When Ti4PbSiC2 (P-6m2) is calculated with GGA-PBEsol, the bulk elastic modulus is 154 GPa.

When LaMn2GeSi (I4mm) (spins antiparallel between neighbouring (110) planes) is calculated with GGA-PBEsol, the DOS near E_F (about ±0.4 eV) is 0.976 states/eV per atom, the maximum atom-resolved spin moment is 1.976 μ_B and the energy referenced to the solution from a ferromagnetic initial guess is 122.1 meV per Mn atom.

When MgScNO (Pbcm) (P = 3 GPa) is calculated with HSE, the mean atomic volume is 12.1 Å³ per atom.

When LaGaSn (P6/mmm) is calculated with GGA-PBEsol, the DOS near E_F (about ±0.2 eV) is 0.363 states/eV per atom.

When AuAlSnSe4 (I-4) is calculated with DFT-LDA, the harmonic average of the effective mass of holes over crystal directions is 0.144 m0.

As measured, Mg2PN3 (Cmc21) has a = 9.759, b = 5.635, c = 4.743 Å (diffraction, on the paper's own axes). We ran HSE on wurtzite-derived Mg2PN3 ([001] axis strained uniaxially by +1.5%) and found that its cell parameter a is 9.672 angstrom, its b is 5.614 angstrom, its c is 4.763 angstrom, its crystal density is 3.123 g cm⁻³, its mean nearest-neighbour (NN) spacing is 1.773 angstrom and its d_min(Mg–first shell) is 2.066 angstrom.

When CrCd3 (Pm-3m) is calculated with WC (remark: not the ground state), the net magnetic moment μ is 0.95 μB/atom.

We ran GGA-PBEsol on Ti2NbSb (P4/mmm) (remark: without LO-TO splitting) and found that its highest optical phonon frequency at Γ is 258 cm-1.

We ran HSE on NiCo6Ge (P-6m2) ((0001) in-plane biaxial strain of +1.5%) and found that its net magnetic moment μ is 1.53 μB/atom.

We ran BEEF-vdW on FeSn (C2/m) (treated as non-magnetic) and found that its DOS near E_F (about ±0.4 eV) is 1.487 states/eV per atom.

We ran TASK on RbLiCuAs (P2_1/m) ((001) in-plane biaxial strain of +3%) and found that its calculated energy band gap is 1.05 eV.

When VMo3Se6Te2 (P3m1) is calculated with mBEEF, the maximum atom-resolved spin moment is 1.189 μ_B.

We ran DFT-LDA on YNi3B2 (P6/mmm) (lattice fixed to that of YRh3B2) and found that its net magnetic moment μ is 0.00 μB/atom.

Experimentally, Ag3AsSe3 (R3c) has a formation enthalpy of -101.8 kJ/mol (powder, 298 K, EMF with solid electrolyte). We ran MACE-MPA-0 (machine-learned potential) on Ag3AsSe3 (R3c) and found that its formation enthalpy is -0.11 eV atom⁻¹.

When Sr3Ga3Si2SbO14 (P321) is calculated with GGA-PBEsol, the absorption edge at α = 10 μm⁻¹ is 4.463 eV, the power reflection coefficient at 589 nm is 9.599 %, the optical constant n at 589 nm is 1.898, the extinction coefficient at 589 nm is 0.000, the optical constant n at 193 nm is 2.325 and the extinction coefficient at 193 nm is 0.316.

We ran GGA-PBEsol on ScAuAl (P-62c) (-1.6% biaxial strain in the (10-10) plane) (remark: doubtful: the k-mesh, or the interpolation on it, may be too coarse) and found that its strain energy per atom is 5.651 meV/atom.